DFT results

MgHg<sub>3</sub>Zn<sub>2</sub>S<sub>6</sub> (P3m1, No. 156) was studied in PBE, where its lattice constant a equals 4.061 Å, its lattice constant c equals 20.09 Å, its density equals 5.492 g/cm³, its mean distance to the nearest neighbour equals 2.451 Å, its shortest distance from Zn to its first shell of neighbours equals 2.346 Å and its longest distance from Zn to its first shell of neighbours equals 2.446 Å. MgZnO2 (P3m1) (+0.8% biaxial strain in the (0001) plane) was studied in PET-OMat-S+D3(BJ) (machine-learned potential), where its volume equals 12 Å³ per atom. 6H-germanium carbide (input structure: variant 2 in space group P63mc) was studied in PBE (remark: doubtful: it includes the strain energy of another functional's geometry), where its energy relative to the R-3m structure equals -100.4 meV/atom. HfZrNi<sub>2</sub>Si<sub>4</sub> (Pm, No. 6) (+1.5% equibiaxial strain in (001)) was studied in r²SCAN, where its density of states within about 0.2 eV of the Fermi level equals 0.286 states/eV per atom. Within LDA, Ga6AlAs7 (R3m) (+1.5% uniaxial strain along [1-100]) is found to have a computed smallest direct gap of 0.392 eV. RuCo<sub>3</sub>Ni (R3m, No. 160) was studied in PET-OMat-S (machine-learned potential), where its lowest optical phonon at the zone centre (negative if imaginary) equals 84.05 cm⁻¹. Within GFN1-xTB (tight binding), paraguanajuatite (bismuth selenide) ((0001)-plane biaxial strain: +1.6%, cell clamped out of plane) is found to have an energy relative to the unstrained cell of 4.461 meV/atom and a mean in-plane stress, positive in tension of 1.650 GPa. Within PBEsol, Ga<sub>4</sub>P<sub>3</sub>As (Amm2, No. 38) is found to have a hole mass (harmonic mean over directions) of 0.200 m_e. Within r²SCAN, In<sub>2</sub>GaAlSb<sub>4</sub> (R3m, No. 160) is found to have a density of 5.249 g/cm³, a mean distance to the nearest neighbour of 2.710 Å, a lattice constant a of 4.497 Å, a lattice constant c of 44.08 Å and a mean distance from the Sb site to its 4 nearest neighbours of 2.755 Å. chalcopyrite CuGaSe2 (I-42d) was studied in PBEsol, where its volume equals 22 Å³ per atom. When it is measured, the volume is 21.76 Å³/atom (293 K, diffraction). Within LDA, tausonite (strontium titanate) (under uniaxial strain of -2% in the [001] direction) is found to have a volume of 11 Å³ per atom. In the lab, unstrained SrTiO3 (Pm-3m) shows a volume of 11.91 Å³/atom (diffraction). Within PBEsol, Mn6CuZnN2 (P4/mmm) is found to have a density of states within about 0.2 eV of the Fermi level of 0.969 states/eV per atom, a spin polarisation near the Fermi level of -10.12 % and a largest spin moment on one atom of 1.285 μB. Ba<sub>3</sub>In<sub>2</sub>O<sub>6</sub> (I4/mmm, No. 139) (under uniaxial strain of -1.2% in the [001] direction) was studied in PBEsol, where its energy relative to the unstrained cell equals 1.128 meV/atom and its uniaxial stress, positive in tension equals -1.565 GPa. In<sub>2</sub>GaP<sub>3</sub> (Cm, No. 8) (P1 configuration) was studied in PBE0 (remark: doubtful: it includes the strain energy of another functional's geometry), where its energy relative to the Imm2 order equals 7.934 meV/atom. tetragonal zirconia (under uniaxial strain of +0.8% in the [100] direction) was studied in HSE06@PBE, where its computed band gap equals 6.1 eV. When unstrained ZrO2 (tetragonal, P42/nmc) is measured, the band gap is 5.8 eV. Within r²SCAN, a 2D sheet of SnIn<sub>2</sub>Te<sub>4</sub> is found to have a work function of 5.1 eV.